Computed values

| compound | symmetry | case | observed | method | remark | magnetic moment [μ_B/atom] |
|---|---|---|---|---|---|---|
| calcium chromite | Fd-3m, cubic | - | - | DFT (PBEsol) | - | 0.86 |
| TaW | - | (010) film, about 12 Å thick ({110} on the underlying cubic axes), with Ti for the outermost Ta | - | DFT-LDA | - | 0.00 |
| Fe2SeTe | P4/nmm, tetragonal | 2D slab, 1-layer | - | PBE+D3(BJ) | - | 0.93 |
| ZnMnTe2 | P-3m1, trigonal | (10-10) surface plane, 3.6 Å thick layer | - | DFT-LDA | - | 1.12 |
| Co | Fm-3m | (111) surface, 8.0 Å film | - | DFT-LDA | - | 1.62 |
| HfTiCrN3 | Imm2, orthorhombic | - | - | DFT (PBEsol) | - | 0.33 |
| AuCu3-type Pt3Pr | - | - | - | WC | - | 0.37 |
| manganese phosphorus trisulfide | C2/m, monoclinic | 2D slab, 1-layer | - | DFT-LDA | not the ground state | 1.00 |
| MnP2SnSe5S | - | 2D slab | - | r2SCAN meta-GGA | - | 0.50 |
| L10 NiFe | P4/mmm | (110) surface, 5.2 Å film | - | r2SCAN meta-GGA | - | 1.81 |
| Ni2CoFe2 | I4/mmm, tetragonal | (110) surface plane, 7.0 Å thick layer | - | r2SCAN meta-GGA | - | 1.82 |
| Rh4Co3FeSc4 | P2/m, monoclinic | - | - | DFT (PBE) | - | 0.45 |
| AuCo | P4/mmm, tetragonal | (110) surface plane, 3.9 Å thick layer | - | r2SCAN meta-GGA | - | 1.07 |
| Zn6Co2FeMnBe6 | I-42m, tetragonal | - | - | vdW-DF-cx | - | 0.24 |
| Fe2MnSi | Fm-3m, cubic | - | saturation moment per atom = 0.55 μB (polycrystal, 3 K, vibrating sample magnetometry) | DFT (PBEsol) | - | 0.75 |
| VZrS4 | - | 2D slab | - | DFT (PBE) | - | 0.17 |
| V3TiO8 | Immm, orthorhombic | (001) surface plane, 9.8 Å thick layer | - | r2SCAN meta-GGA | - | 0.25 |
| NiCoFe | I4mm, tetragonal | (100) surface plane, 6.1 Å thick layer | - | DFT (PBEsol) | - | 1.71 |
| NiFe2 | - | (10-10) thin film, approximately 10 Å thick, {211} in cubic notation, with ruthenium replacing the outermost iron | - | DFT-LDA | - | 1.35 |
| manganese disulfide | Fd-3m, cubic | (001) surface plane, 9.3 Å thick layer | - | DFT-LDA | - | 0.91 |
| NiVSi | F-43m, cubic | (110) surface plane, 7.7 Å thick layer | - | DFT (PBEsol) | - | 0.00 |
| Fe3Sn | P63/mmc | - | net moment = 1.7 μB/atom (at 2 K, by SQUID magnetometry, on a single crystal) | DFT-LDA | - | 1.55 |
| NiPd3 | C2/c, monoclinic | - | - | r2SCAN meta-GGA | - | 0.50 |
| VTiP2Te6 | C2, monoclinic | - | - | rVV10 | - | 0.17 |